First-principles data

A (100)-oriented surface of BaS$_{3}$ (barium trisulfide) (Aea2, #41) (13.7 Å film) was studied in DFT-HSE06, where its computed E$_{gap}$ equals 2.24 eV. Experimentally, BaS3 (P-421m) has a band gap of 2.51 eV (nanostructure, diffuse reflectance).
The (001) surface of Mg2PdSn2 (I41/amd) (19.6 Å film) was studied in HISS, where its work function Φ equals 4.14 eV.
Within DFT-PBEsol, $\mathrm{V_{Al}}^{0}$ in Al$_{2}$AuNb (P4/mmm, #123) (32-atom cell, from the pure elements) is found to have an E$_{f}$ of 2.23 eV.
Nb substituting for Zr in ZrCu2Ga (P63/mmc) (1 in 8) was studied in BEEF-vdW, where its density of states N(E) averaged over approximately E$_{F}$ ± 0.4 eV equals 0.441 states/eV per atom.